Y₃RhAgPdGa₃ (P6̄) | DFT-PBEsol | electronic density of states near the Fermi level (within about 0.2 eV): 0.789 states/eV per atom
Y₃Ta₂N₅O₂ (I4/mmm), at 15 GPa | optB88-vdW | calculated minimum direct band gap: 0.378 eV
BaPrAlO₄ (Cmcm) | DFT (r2SCAN) | net magnetic moment μ: 0.29 μB per atom
MgMn₂NbO₆ (P1) | DFT (r2SCAN) (remark: doubtful) | m_e*: 3.33 m_e
CrMnPd₆ (P4/mmm) | PBEsol+DMFT | largest paramagnetic-state d-shell local moment at long times: 4.138 μB | largest equal-time local magnetic moment of any d shell: 4.218 μB
SnPb₃O₆ (R3) | optPBE-vdW | m_e*: 0.70 m_e
PbSbAsO₆ (P312) | MACE-MPA-0 (machine-learned potential) | minimum optical phonon frequency ω_min at the Γ point (imaginary modes negative): 73.00 1/cm
SrLaCuS₃ (Cmcm), +1.6% uniaxial strain along [010], other dimensions held | optB88-vdW | calculated E_g: 1.45 eV [experimental value: unstrained SrLaCuS3 (alloy, Pnma): band gap 1.86 eV (diffuse reflectance)]
Ti₃Nb₂C₄ (C2/m) | DFT-PBEsol | calculated E_g: 0.00 eV
carbon diselenide (P4₂/mnm) | r²SCAN+D4 | mean atomic volume: 31.3 A^3/atom
BaLa2PdO5 (P4/mbm) | hybrid DFT (HSE06) | E_f: -2.81 eV/atom
Nb₂W₅ (R3̄m), +2% biaxial strain in the (11-20) plane | mBEEF | electronic density of states near the Fermi level (within about 0.2 eV): 0.416 states/eV per atom
Ti₈Co₇Ir (I4/mmm) | DFT-PBEsol | electronic density of states near the Fermi level (within about 0.4 eV): 1.101 states/eV per atom | degree of spin polarisation around E_F: 13.51 % | maximum site-projected spin moment: 1.036 μB
alpha-mercury sulfide, at 2 GPa | DFT (LDA) | hole effective mass (harmonic mean over directions): 0.423 m_e
NbSe₂Cl₂, atomically thin sheet | HSE12 | ionisation energy: 6.12 eV
Pt₃S₂Se₂Te₂ (P3m1) | HSE06+D3(BJ) | electronic density of states near the Fermi level (within about 0.2 eV): 0.271 states/eV per atom
SrLaVO₄ (I4mm) | PBEsol+DMFT | largest paramagnetic-state d-shell local moment at long times: 1.872 μB | largest equal-time local magnetic moment of any d shell: 2.128 μB
NbMo5 (Cmmm) | PET-OMat-S (machine-learned potential) | E_f: -0.05 eV/atom
In2GaAlAs4 (I-42m) | DFT (r2SCAN) | E_f: -0.45 eV/atom
CdHgMgTe₃ (I4mm), at 1 GPa | DFT-PBEsol | mean atomic volume: 26.2 A^3/atom
MoCu (Pmma) | DFT-PBEsol | electronic density of states near the Fermi level (within about 0.2 eV): 0.738 states/eV per atom | avg. Fermi velocity v_F: 3.775 10⁵ m/s
Ni3Co (P63/mmc), +1.2% biaxial strain in the (0001) plane | hybrid DFT (HSE06) | calculated E_g: 0.00 eV
InB₂N₃ (P6₃/m) | optB88-vdW | m_e*: 0.30 m_e
AgMnZnAsTe₄ (I4̄) | AM05 (remark: doubtful: it includes the strain energy of another functional's geometry) | E_f: -0.01 eV/atom